DFT results

## MnP-type FeAs in Pnma
PBE results
remark: doubtful
average DOS within approximately ±0.2 eV of the Fermi level: 0.275 states/eV per atom

## rhombohedral CaSb2TiS6 in R3
PBEsol results
ΔH_f: -0.9 eV per atom

## orthorhombic ordered Zr0.5Ti0.5H in Pmm2
PBE results
cell volume per atom: 12 Å³ per atom

## orthorhombic Ba3ZrTi2O9 in Cmm2, +1.6% biaxial strain in the (100) plane
PET-OMat-S (machine-learned potential) results
cell volume per atom: 14 Å³ per atom

## tetragonal YPbPTe in P4/mmm
vdW-DF-cx results
remark: without LO-TO splitting
highest phonon wavenumber at q = 0 (without LO–TO splitting): 177 cm⁻¹

## trigonal TaSiC2 in P3m1
PW91 results
average DOS within approximately ±0.4 eV of the Fermi level: 0.312 states/eV per atom

## tetragonal CdSn3S4 in P4mm
rev-vdW-DF2 results
remark: doubtful
average DOS within approximately ±0.2 eV of the Fermi level: 0.101 states/eV per atom

## rutile TiO2 in P42/mnm
PBEsol results
cell volume per atom: 10 Å³ per atom
experiment: volume = 10.39 Å³/atom (diffraction)